| compound | symmetry | system | expt. | method | result |
|---|---|---|---|---|---|
| trigonal Se | P3121 | (10-10) in-plane biaxial strain of -2.25% | unstrained Se (P3221): smallest direct gap 1.95 eV (at an unstated temperature) | HSE06+D3 | theoretical smallest valence-to-conduction band gap at the same k-point 2.693 eV |
| Hf3TaN4 | P-6m2 | - | - | r²SCAN-L | ΔEf -1.7 eV atom⁻¹ |
| CsK2InCl6 | R-3 | - | - | Hartree-Fock | Voigt–Reuss–Hill shear modulus 6.00 GPa; VRH Young's modulus 15.61 GPa; elastic constant C11 22.77 GPa; elastic constant C12 10.06 GPa; elastic constant C13 7.73 GPa; elastic constant C33 21.20 GPa |
| LiRbTe | F-43m | - | - | GGA-PBEsol | conduction-band effective mass 0.28 m_e |